MgCdW2O8 (P2, monoclinic), uniaxial [001] strain of +2.4% by PBEsol → calculated minimum direct band gap 2.891 eV
Li2NbBiO6 (R3, rhombohedral) by HSE06@PBE → calculated minimum direct band gap 3.028 eV
LiSbO3 (R-3, rhombohedral) by HSE06 → calculated minimum direct band gap 4.875 eV
rock-salt BaTe (Fm-3m, cubic) by GW (G0W0@PBE) → calculated minimum direct band gap 2.965 eV
beta-NaHSO4 by HSE06@PBE → calculated minimum direct band gap 7.781 eV
RbAgGeF6 (P3m1, trigonal) by LDA → calculated minimum direct band gap 2.725 eV
ZrCl4 (P2/c, monoclinic) by HSE06@PBE → calculated minimum direct band gap 5.195 eV
Y2AlN3 (I4/mmm) by PBE0@PBE → calculated minimum direct band gap 2.439 eV
MoSe2, atomically thin sheet, biaxial strain ε_∥ = +1% by HSE06@PBE → calculated minimum direct band gap 1.811 eV
KYHf2O6 (Amm2, orthorhombic) by HSEsol → calculated minimum direct band gap 5.963 eV
B6P5N (Cm), +1.5% shear strain between [100] and [010] by HSE06@PBE → calculated minimum direct band gap 2.676 eV
As2Br2ClI3, atomically thin sheet by MS2 → calculated minimum direct band gap 2.595 eV
AuAlSe2, atomically thin sheet, biaxial strain ε_∥ = +3% by LDA (VWN) → calculated minimum direct band gap 0.690 eV
zinc-blende ZnSe (F-43m) by GW (G0W0@PBE) → calculated minimum direct band gap 2.112 eV; vs measured: band gap 2.58 eV (sphalerite, at Γ)
As2STe2, sheet by HSE03 → calculated minimum direct band gap 1.051 eV
TeI, atomically thin sheet, biaxial strain ε_∥ = +0.75% by HSE06@PBE → calculated minimum direct band gap 1.517 eV
K4P3Br3 (Cm, monoclinic), under 4.5 GPa pressure by RPBE → calculated minimum direct band gap 1.176 eV
wurtzite InP (P63mc, hexagonal) by PBEsol → calculated minimum direct band gap 0.624 eV; vs measured: InP (P63mc): band gap 1.42 eV (nanostructure, 300 K, photoluminescence)
HfTiO4 (P-4m2, tetragonal), at the lattice parameters of HfZrO4 by GW (G0W0@LDA) → calculated minimum direct band gap 3.684 eV
Mg3Cd3Zn2S8 (C2/m), at 4.5 GPa by HSE06@PBE → calculated minimum direct band gap 2.012 eV
Cs2LiInBr6 (Fm-3m, cubic) by PBE+D3 → calculated minimum direct band gap 1.413 eV
zinc-blende ZnO, (111) in-plane biaxial strain of -1.5% by r²SCAN → calculated minimum direct band gap 1.142 eV; vs measured: unstrained ZnO (zinc blende, F-43m): band gap 3.27 eV
cubic K3Bi (Fm-3m, cubic) by optB88-vdW → calculated minimum direct band gap 0.332 eV
SrPbTi2O6 (Pmm2) by rSCAN → calculated minimum direct band gap 3.215 eV